## La3Ge2Si2 (C2/m)
a search for other structures (r²SCAN, from learned potentials' guesses) results
energy of the lowest-lying other polymorph found by crystal structure prediction with respect to the given structure: 27 meV/atom

## wolframite-type magnesium tungsten oxide
HSE results
theoretical band-gap energy: 4.87 eV
measured: band gap = 4.95 eV (77 K, excitation threshold of thermally stimulated luminescence)

## magnesium dimolybdate (P2_1/c), start: r²SCAN
G0W0@r²SCAN results
smallest vertical quasi-particle gap at the G₀W₀ level with an r²SCAN reference: 6.38 eV
minimum direct gap minus fundamental gap from G0W0 on top of r2SCAN: 0.00 eV

## OsLuTm (112) surface (Pnma)
r²SCAN results
electron work function: 3.44 eV

## Rh3Hf5 (P6_3/mcm)
r²SCAN results
crystallographic density Dx: 13.34 g/cc
formation energy ΔEcp relative to the most competing phases: 42 meV/atom
cohesive energy of the solid: 6.69 eV/atom
Fermi-level density of states: 0.88 per eV per atom

## HfSc2O5 (Cmcm)
r²SCAN results
shear modulus: 69 GPa
Young's modulus of elasticity: 182 GPa

## W2Y5O12 (C2/m)
r²SCAN results
elongation of the equilibrium crystal shape: 1.15
degree of flatness of the equilibrium particle shape: 1.25
Wulff area ratio A_{hkl}/A_total for the dominant form: 49 %
average surface energy of the equilibrium crystal shape: 1.25 J/m²
formation energy at a particle size of 5 nm: -3.233 eV/atom
ECS sphericity: 0.90

## AlLiSiO4 (I-4)
r²SCAN results
magnetization M: 0.00 μB/atom

## CdCs2Se2 (Ibam)
rev-vdW-DF2 results
E_f: -1.05 eV/atom

## B32 InNa (111) surface
r²SCAN results
electron work function: 2.57 eV

## In2CuAsTe2 (I-4m2)
r²SCAN+rVV10 results
minimum anti-site pair energy: 0.54 eV

## Ga3Sc4Si (Pmm2)
r²SCAN results
remark: the magnetic order is undecided
magnetization M: 0.07 μB/atom